crystal & space group & measured & method & formation energy per atom [eV atom⁻¹] \\
\hline
Mg$_2$NbN$_3$ & C2/c, No. 15 & - & r2SCAN & -1.25 \\
Nb2Fe3Co & P63/mmc & - & r2SCAN & -0.04 \\
PrPd3S4 & Pm-3n & - & r2SCAN & -1.06 \\
zirconium nitride fluoride (ZrNF) & Pmmn, No. 59 & - & optB86b-vdW & -2.64 \\
Tl$_4$GeS$_4$ & Cc, No. 9 & - & r2SCAN & -0.51 \\
Sc$_8$OsCu$_2$ & C2/m, No. 12 & - & r2SCAN & -0.26 \\
SrCa3O4 & C2/m & - & r2SCAN & -3.13 \\
Ba$_2$ZnS$_3$ & Pnma, No. 62 & - & r2SCAN & -1.96 \\
MgHg4Te5 & Cmc21 & - & r2SCAN+rVV10 & -0.32 \\
LiTl$_3$O$_2$ & C2/m, No. 12 & - & vdW-DF-cx & -0.90 \\
Bi$_3$AsTe$_6$ & R3m, No. 160 & - & r2SCAN+D4 & -0.18 \\
cubic barium zirconate & Pm$\bar{3}$m, No. 221 & formation enthalpy = -1780 kJ/mol, or -3.689 eV/atom (298 K, Barin's thermochemical tables) & r2SCAN+rVV10 & -3.67 \\